First-principles data

At the rev-vdW-DF2 level, cubic MnCrW2 (space group Fm-3m) shows a V/N of 13 A^3/atom.

According to sX-LDA, orthorhombic BiH3 (space group Ama2) has a V/N of 16 A^3/atom.

At the DFT-r2SCAN level, monoclinic La3B2C2N2 (space group C2/m) shows a V/N of 16 A^3/atom.

According to DFT-HSE06, orthorhombic NiTa2TiSi4 (space group Pmm2) (at 3 GPa) has a V/N of 14 A^3/atom.

At the DFT-PBEsol level, tetragonal Ga2CuPtSr (space group P4/nmm) (+0.5% biaxial strain in the (001) plane) shows a V/N of 19 A^3/atom.

At the DFT-HSE06 level, LiYbRhSb (space group F-43m) shows a V/N of 18 A^3/atom.

According to DFT-PBEsol, rhombohedral Cr2TaC2 (space group R-3m) has a V/N of 10 A^3/atom.

According to rVV10, triclinic C4N5S3 (space group P-1) has a V/N of 14 A^3/atom. As measured, C4N5S3 (P-1) has a volume of 13.91 Å³/atom (293 K, diffraction).

At the SevenNet-0+D3(BJ) (machine-learned potential) level, tetragonal AlGaCu2S4 (space group I-4) (+3% uniaxial strain along [110]) shows a V/N of 18 A^3/atom.

At the DFT-HSE06 level, monoclinic ZnCd5S2Te4 (space group Cm) (+1.5% biaxial strain in the (001) plane) shows a V/N of 31 A^3/atom.

According to PET-OMat-S (machine-learned potential), orthorhombic BiAg2Pd3 (space group Cmmm) has a V/N of 18 A^3/atom.

According to DFT-HSE06, tetragonal CuPt12Mn3 (space group P4/mmm) has a V/N of 15 A^3/atom.

At the DFT-PBEsol level, tetragonal Sn2Cd2SeS3 (space group I4/mmm) shows a V/N of 22 A^3/atom.

At the PET-MAD-S 1.6+D3(BJ) (machine-learned potential) level, orthorhombic AlAgO2 (+1.5% uniaxial strain along [010]) shows a V/N of 13 A^3/atom. In the lab, unstrained AlAgO2 (Pna21) shows a volume of 12.73 Å³/atom (diffraction).

At the DFT-r2SCAN level, monoclinic ZrAl2BaO6 (space group P21/c) (at 10 GPa) shows a V/N of 13 A^3/atom.

At the DFT-PBEsol level, tetragonal AuFe2CrN (space group P4/mmm) shows a V/N of 11 A^3/atom.

According to DFT-HSE06, scheelite-type CaMoO4 (space group I41/a) (-0.8% biaxial strain in the (100) plane) has a V/N of 13 A^3/atom. As measured, unstrained CaMoO4 (I41/a) has a volume of 12.99 Å³/atom (298 K, diffraction).

At the MACE-MPA-0 (machine-learned potential) level, triclinic SrSbS4 (space group P-1) (remark: doubtful: it relaxed to a cell whose proportions differ from the given one's by over 8%) shows a V/N of 27 A^3/atom.

At the DFT-r2SCAN level, tetragonal Mo2NbO6 (space group P42/mnm) (-3% biaxial strain in the (100) plane) shows a V/N of 11 A^3/atom.

At the SevenNet-l3i5 (machine-learned potential) level, orthorhombic Rb4F3Br (space group Pmmm) shows a V/N of 29 A^3/atom.

According to rev-vdW-DF2, tetragonal W5Ta4 (space group I4/mmm) has a V/N of 17 A^3/atom.

At the DFT (LDA) level, Ti2V3Mo (space group R-3m) shows a V/N of 14 A^3/atom.

According to DFT-r2SCAN, tetragonal Ga2HgFeSr (space group P4/mmm) (remark: not the ground state; doubtful) has a V/N of 22 A^3/atom.

According to rVV10, monoclinic C10H10Br2N2Pd (space group C2/m) has a V/N of 12 A^3/atom.

According to DFT-PBEsol, monoclinic AlIn2N2As (space group Cm) has a V/N of 17 A^3/atom.

According to PET-OMat-S+D3(BJ) (machine-learned potential), trigonal ordered Cd0.5Zn0.5Se (space group P3m1) (-2.4% biaxial strain in the (0001) plane) has a V/N of 25 A^3/atom.

At the DFT-r2SCAN level, cubic AlV3 (space group Pm-3n) shows a V/N of 14 A^3/atom.

At the rVV10 level, orthorhombic CH2ClI (space group Pna21) shows a V/N of 19 A^3/atom. As measured, it has a volume of 20.71 Å³/atom (180 K, diffraction).

At the SevenNet-0 (machine-learned potential) level, monoclinic Al6Ag3Ni2Co (space group Pm) (remark: doubtful: it relaxed to a cell whose proportions differ from the given one's by over 8%) shows a V/N of 14 A^3/atom.

At the MACE-MPA-0 (machine-learned potential) level, rhombohedral Al4RuRh2 (space group R3m) shows a V/N of 15 A^3/atom.

According to DFT-PBEsol, rhombohedral IrBa4O6 (space group R-3c) has a V/N of 17 A^3/atom.

According to rVV10, rhombohedral VS2H (space group R3m) (+1% uniaxial strain along [1-100]) has a V/N of 14 A^3/atom.